First-principles data

When Ir2MnAl (R-3m, rhombohedral) is calculated with r2SCAN, the ΔEf is -0.76 eV per atom. We ran r²SCAN+rVV10 on AgI (Fm-3m) and found that its cell volume per atom is 27.9 Å³ per atom. Experimentally, AgI (P6mm) has a volume of 34.45 Å³/atom (diffraction). We ran r2SCAN on HfZr2Si6 (Cmcm, orthorhombic) and found that its ΔEf is -0.63 eV per atom. We ran r²SCAN+U on Mn2CrTcO6 (P1) and found that its density ρ is 5.60 g cm⁻³. When NiZr2S4 (R-3m, rhombohedral) is calculated with r²SCAN+rVV10, the net magnetization is 0.00 μB per atom. We ran r2SCAN on PtInSn (F-43m, cubic) and found that its cell volume per atom is 22.1 Å³ per atom. When ThSnF6 (P3, trigonal) is calculated with r2SCAN, the high-frequency dielectric constant ε∞ (r2SCAN) is 2.65. We ran r2SCAN on TlNbSe2 (P-6m2, hexagonal) and found that its density ρ is 8.18 g cm⁻³, its energy above the convex hull of competing phases is -39 meV per atom, its cohesive energy Ec is 4.25 eV per atom and its total DOS at the Fermi energy is 0.32 per eV per atom.